HfZrC₂ (P4/mmm); DFT-LDA (remark: without LO-TO splitting); highest-frequency Γ mode without LO–TO splitting: 572 1/cm
ThB₁₂ (Fm3̄m), under an applied pressure of 10 GPa; r²SCAN (remark: without LO-TO splitting); highest-frequency Γ mode without LO–TO splitting: 1009 1/cm
MgSiP₂ (P3m1); PET-OMat-S (machine-learned potential) (remark: without LO-TO splitting); highest-frequency Γ mode without LO–TO splitting: 507 1/cm
MgO (P4₂/mnm); GGA-PBEsol (remark: without LO-TO splitting); highest-frequency Γ mode without LO–TO splitting: 608 1/cm; vs experimental value: MgO (rocksalt, Fm-3m): highest zone-centre phonon 396.5 cm⁻¹ (single crystal, 295 K, infrared reflectance)
Cd₂STe (P3m1), (0001) in-plane biaxial strain of +1.5%; Stillinger-Weber (force field) (remark: without LO-TO splitting); highest-frequency Γ mode without LO–TO splitting: 340 1/cm
rocksalt YP; PET-OMAD-S (machine-learned potential) (remark: without LO-TO splitting); highest-frequency Γ mode without LO–TO splitting: 247 1/cm
Cs₂SiF₆ (Fm3̄m); GGA-PBEsol (remark: without LO-TO splitting); highest-frequency Γ mode without LO–TO splitting: 712 1/cm; vs experimental value: highest zone-centre phonon 723 cm⁻¹ (powder, infrared absorption in Nujol mull)
MgZnO₂ (Pmc2₁); PET-MAD-S 1.6 (machine-learned potential) (remark: without LO-TO splitting); highest-frequency Γ mode without LO–TO splitting: 559 1/cm
Cd₂SSe (P3m1), uniaxial strain ε = +1.5% along [0001]; GGA-PBEsol (remark: without LO-TO splitting); highest-frequency Γ mode without LO–TO splitting: 261 1/cm
rhombohedral Sb (R-3m), -1% biaxial strain in the (0001) plane; SevenNet-0 (machine-learned potential) (remark: without LO-TO splitting); highest-frequency Γ mode without LO–TO splitting: 140 1/cm; vs experimental value: unstrained Sb (R-3m): highest zone-centre phonon 150.8 cm⁻¹ (single crystal, 290 K, femtosecond pump-probe reflectivity)
Ta₅Cr₅N₁₂ (P321); MACE-MPA-0 (machine-learned potential) (remark: without LO-TO splitting); highest-frequency Γ mode without LO–TO splitting: 581 1/cm
Te₃MoO₁₂ (P4/mmm); PET-OMat-S (machine-learned potential) (remark: without LO-TO splitting); highest-frequency Γ mode without LO–TO splitting: 923 1/cm
SnGe₈Si (Cm); SevenNet-0 (machine-learned potential) (remark: without LO-TO splitting); highest-frequency Γ mode without LO–TO splitting: 314 1/cm
cubic CsPbBr₃ (Pm3̄m); PET-OMat-S (machine-learned potential) (remark: without LO-TO splitting); highest-frequency Γ mode without LO–TO splitting: 77 1/cm
RbKO (P4/nmm); GGA-PBEsol (remark: without LO-TO splitting); highest-frequency Γ mode without LO–TO splitting: 344 1/cm
rocksalt PbSe, uniaxial strain ε = +0.8% along [110]; DFT-LDA (remark: without LO-TO splitting); highest-frequency Γ mode without LO–TO splitting: 38 1/cm; vs experimental value: unstrained PbSe (NaCl type, Fm-3m): zone-centre TO phonon 44 cm⁻¹ (77 K)
InAl2GaO6 (R3); GGA-PBEsol (remark: without LO-TO splitting); highest-frequency Γ mode without LO–TO splitting: 678 1/cm
In₂GaAs₃ (P3m1), (0001) in-plane biaxial strain of +4.5%; PET-OMat-S+D3(BJ) (machine-learned potential) (remark: without LO-TO splitting); highest-frequency Γ mode without LO–TO splitting: 236 1/cm
Fe₃Al (Fm3̄m); PET-OMat-S (machine-learned potential) (remark: without LO-TO splitting); highest-frequency Γ mode without LO–TO splitting: 353 1/cm
SiGe (P3m1); Tersoff (force field) (remark: without LO-TO splitting); highest-frequency Γ mode without LO–TO splitting: 507 1/cm; vs experimental value: Si0.5Ge0.5 (diamond-type random alloy, Fd-3m): highest zone-centre phonon 490 cm⁻¹ (film, 300 K, Raman scattering)
wurtzite GaSb (P63mc), -0.5% biaxial strain in the (0001) plane; GGA-PBEsol (remark: without LO-TO splitting); highest-frequency Γ mode without LO–TO splitting: 224 1/cm; vs experimental value: unstrained GaSb (zinc blende, F-43m): highest zone-centre phonon 225.6 cm⁻¹ (Raman scattering)
PdPt₂ (P3̄m1); PET-OMat-S (machine-learned potential) (remark: without LO-TO splitting); highest-frequency Γ mode without LO–TO splitting: 184 1/cm
W₂PtNi (Pmmm), (001) in-plane biaxial strain of +1%; EAM (force field) (remark: without LO-TO splitting); highest-frequency Γ mode without LO–TO splitting: 204 1/cm
Ge₂S₃Se (P3m1); SevenNet-l3i5+D3(BJ) (machine-learned potential) (remark: without LO-TO splitting); highest-frequency Γ mode without LO–TO splitting: 342 1/cm